First-principles data

Rb2MgCl4 in #139 by PBEsol => ΔEf -2.01 eV atom⁻¹
Be2Cu in #227 by HSE06 => DOS within ~0.2 eV of EF 0.139 states/eV per atom
Al2Sn2SeS3 in #42 by MACE-MPA-0 (machine-learned potential) => compression modulus 33 GPa
MoAl5 in #189 by r²SCAN => average volume per atom 15.3 Å³/atom [experiment: MoAl5 (R-3c): volume = 15.47 Å³/atom (diffraction)]
NiAgAl2 in #160 by PBEsol => compression modulus 117 GPa
Zr3IrGa5 in #189 by PET-OMat-S (machine-learned potential) => ΔEf -0.65 eV atom⁻¹
BiSeO in #139 by EV93 (remark: doubtful) => mean high-frequency relative permittivity 10.72, isotropically averaged refractive index n(λ → ∞) 3.275
HfZr2S6 in #12 by r²SCAN => mass density 4.441 g/cm^3, mean NN distance 2.535 angstrom, lattice parameter a 18.81 angstrom, b-axis lattice constant 3.704 angstrom, unit-cell parameter c 5.940 angstrom, β (conventional cell) 90.56 deg
ilmenite-type ZnSiO3 in R-3 by rev-vdW-DF2 => ΔEf -2.33 eV atom⁻¹ [experiment: ZnSiO3 (phase not stated): formation enthalpy = -1262 kJ/mol]
KPt2As2 in #139 by r2SCAN+rVV10 => DOS within ~0.2 eV of EF 0.451 states/eV per atom
Rb2KTlI4 in #10, [100] axis strained uniaxially by +1.2% by r²SCAN => calculated Eg^dir 3.954 eV
Ag3Sb in Pmmn, +2.25% biaxial strain in the (010) plane by r²SCAN => longest Ag–X distance (X = first-shell neighbor) 3.194 angstrom, ε⊥ (normal to the (010) plane) -2.223 %
AsNbO4 in Cmc21 by B3LYP => calculated VBM–CBM gap 3.73 eV
InGa2P2As in #119 by r²SCAN => lattice parameter a 4.004 angstrom, unit-cell parameter c 17.09 angstrom, mass density 4.742 g/cm^3, mean NN distance 2.424 angstrom, shortest In–X distance (X in the first shell) 2.533 angstrom, longest In–X distance (X = first-shell neighbor) 2.533 angstrom
Sr3ZnO4 in Cmmm by r²SCAN => mass density 5.211 g/cm^3, mean NN distance 2.372 angstrom, lattice parameter a 6.962 angstrom, b-axis lattice constant 10.47 angstrom, unit-cell parameter c 3.429 angstrom, avg. NN distance at the Sr site (6 neighbors) 2.532 angstrom
Mg2PdIn in #123 by LDA => average volume per atom 17.8 Å³/atom